Computed values

| crystal | symmetry | case | experimental value | theory | result |
|---|---|---|---|---|---|
| SrHI3O9 | P21/c | on the r2SCAN structure | - | PBEsol-1/2 | computed energy band gap 4.53 eV |
| Zn2P2S6 (zinc hexathiohypodiphosphate) | C2/m | lattice parameters and atomic positions from r2SCAN+rVV10 | band gap = 3.5 eV | GLLB-SC | computed energy band gap 3.46 eV |
| NaSmP2S6 | P21/c | - | volume = 21.80 Å³/atom (diffraction) | HSE06+D3 | mean atomic volume 20.7 Å3/atom |
| GdScS3 | Pnma | - | a = 7.036, b = 9.457, c = 6.383 Å (diffraction, on the paper's own axes) | LDA | unit-cell parameter a 6.962 Å; lattice parameter b 9.263 Å; cell parameter along the c axis 6.232 Å |